DFT (LDA) gives the (10-11) face of rhombohedral Ag2CuAl2 in No. 166 (slab thickness = 7.4 Å) a DOS within ~0.2 eV of E_F of 0.355 states/eV per atom. PET-OMat-S (machine-learned potential) predicts that orthorhombic Ga2AlPAs2 in No. 44 has a θ_D from the mean sound velocity of 364.3 K. OFR2 gives Sc substituting for Hf (site 2 of 4) in Hf4S5Se3 in P3m1 (1 in 12) (remark: doubtful) a cell spin magnetic moment of 0.099 μB and a maximum spin magnetic moment on a single atom of 0.014 μB. DFT-PBEsol gives the point defect La_i× in tetragonal La2Au3Al4Ge in No. 115 (30-site supercell) a DOS within ~0.4 eV of E_F of 0.352 states/eV per atom. DFT-r2SCAN predicts that the (0001) surface of Co2AlGe2 in P-3m1 (4.7 Å film) has a surface energy γ of 1.03 J m⁻². DFT (LDA) gives monoclinic La2Pt6Ga in No. 12 (remark: doubtful: it includes the strain energy of another functional's geometry) an E_form of -0.90 eV atom⁻¹. DFT (LDA) gives the point defect Pb_In (site 2 of 4) in trigonal In4Ga2AsSb5 in No. 156 (site fraction 1/12) (remark: doubtful) a ΔE_sub of 0.76 eV. rev-vdW-DF2 predicts that the (100) face of tetragonal TaNb2Si2 in No. 127 (slab thickness = 13.4 Å) has an electron work function of 4.52 eV. DFT-r2SCAN predicts that Sb substituting for Al (next to 8 Al and 4 Ti) in TiAl2 in I41/amd (1 in 16) has a ΔE_sub of 1.33 eV. HISS+SOC predicts that a thin film exposing the (010) face of Ca2PdAu (~9 Å thick, indexed on the ordered crystal's axes) (remark: doubtful) has a DOS within ~0.2 eV of E_F of 0.407 states/eV per atom. DFT (LDA) predicts that the (010) face of orthorhombic PtPd5GeSi2 in No. 38 (slab thickness = 11.2 Å) has an electron work function of 4.82 eV. DFT-HSE06 gives Fe substituting for Co in Li2CoGeS4 in Pc (1 in 4) a calculated largest eigenvalue gap in the neighborhood of the Fermi level of 2.837 eV, a calculated occupied-unoccupied gap of 2.837 eV, a cell spin magnetic moment of 13 μB and a maximum spin magnetic moment on a single atom of 3.543 μB. DFT-PBEsol gives HfZr3SiC2 in Cmcm a polycrystalline P-wave velocity of 6.402 km s⁻¹, a transverse wave speed c_T in a polycrystalline solid of 3.689 km s⁻¹ and a θ_D from the mean sound velocity of 488.2 K. Experiment gives undoped SrAl2O4 (P21) an optical gap of 6.5 eV (onset of fundamental absorption in VUV spectra). vdW-DF-cx gives F substituting for O (site 2 of 4) in SrAl2O4 in P63 (1 in 24) a calculated largest eigenvalue gap in the neighborhood of the Fermi level of 3.930 eV and a calculated occupied-unoccupied gap of 0.000 eV. DFT-PBEsol predicts that the (110) face of orthorhombic TiNbSi4 in No. 22 (slab thickness = 4.1 Å) has an average nearest-neighbor distance of 2.489 Å, a film thickness t from the outermost nuclear positions of 2.273 Å and a min. internuclear distance of 2.447 Å. N12 predicts that Zn8S5Se3 in Pmm2 has a calculated largest eigenvalue gap in the neighborhood of the Fermi level of 1.690 eV and a calculated occupied-unoccupied gap of 1.690 eV. DFT-PBEsol predicts that the (100) face of tetragonal Ir3Co in No. 139 (slab thickness = 3.7 Å) has a magnetization M of 0.55 μ_B/atom. DFT-HSE06 predicts that As substituting for S (next to 2 Hf and 1 Zr) in a sheet of HfZrS2Se2 (1 in 12) has a calculated occupied-unoccupied gap of 0.000 eV. DFT-r2SCAN predicts that the point defect V_Al× (4-fold site) in monoclinic In4Al2N5As in No. 8 (36-site supercell) has a mean outward relaxation of the nearest neighbours around the defect of 0.372 Å and a displacement d_max of the most displaced host atom of 0.541 Å. AM05 gives the (111) face of cubic PtCu3 in No. 221 (slab thickness = 8.5 Å) (remark: doubtful) a DOS within ~0.2 eV of E_F of 0.357 states/eV per atom. DFT-r2SCAN gives the (101) face of tetragonal Mg2Pt4Pd2B in No. 139 (slab thickness = 9.3 Å) (remark: doubtful) a DOS within ~0.2 eV of E_F of 0.513 states/eV per atom. Measurements on HfO2 (P21/c) find a volume of 11.53 Å³/atom (diffraction). DFT-r2SCAN gives tetragonal HfO2 in No. 137 an atomic volume of 10.9 Å^3/atom. DFT-PBEsol predicts that a neutral La vacancy (site 2 of 2) in La3TiAl2O9 in Cmmm (30-atom cell, from the pure elements) (remark: doubtful) has a ΔE_f of 5.47 eV. optB88-vdW gives the (100) surface of tetragonal YOCl in P4/nmm (7.7 Å film) a conduction band minimum below the vacuum level of 2.29 eV. DFT-PBEsol gives the (10-10) face of hexagonal Zr3NiCu2Al3 in No. 189 (slab thickness = 5.6 Å) a DOS within ~0.2 eV of E_F of 1.075 states/eV per atom. DFT-PBEsol predicts that the (100) face of tetragonal MgCd4S5 in No. 119 (slab thickness = 6.2 Å) has an ionization energy of 5.85 eV. HISS gives the (100) face of tetragonal Rb3Mn2Br7 in No. 139 (slab thickness = 7.9 Å) (remark: not the ground state) a magnetization M of 0.83 μ_B/atom. DFT-PBEsol gives Bi substituting for In in CsCl-type RhIn in Pm-3m (1 in 16) a ΔE_sub of 1.72 eV. DFT-PBEsol predicts that the (100) face of tetragonal HfRhPtIn in No. 119 (slab thickness = 8.4 Å) has a surface energy γ of 1.82 J m⁻². DFT-r2SCAN predicts that tetragonal BeCdGeO4 in No. 82 has an a-axis lattice constant of 4.827 Å and a length of lattice vector c of 7.260 Å. DFT-HSE06 predicts that the (0001) face of trigonal Cs2TaBr6 in No. 164 (slab thickness = 12.5 Å) has a DOS within ~0.2 eV of E_F of 0.904 states/eV per atom. DFT-r2SCAN predicts that the (010) surface of Mg8Ag2In in Imm2 (14.2 Å film) (remark: doubtful) has a DOS within ~0.2 eV of E_F of 0.421 states/eV per atom.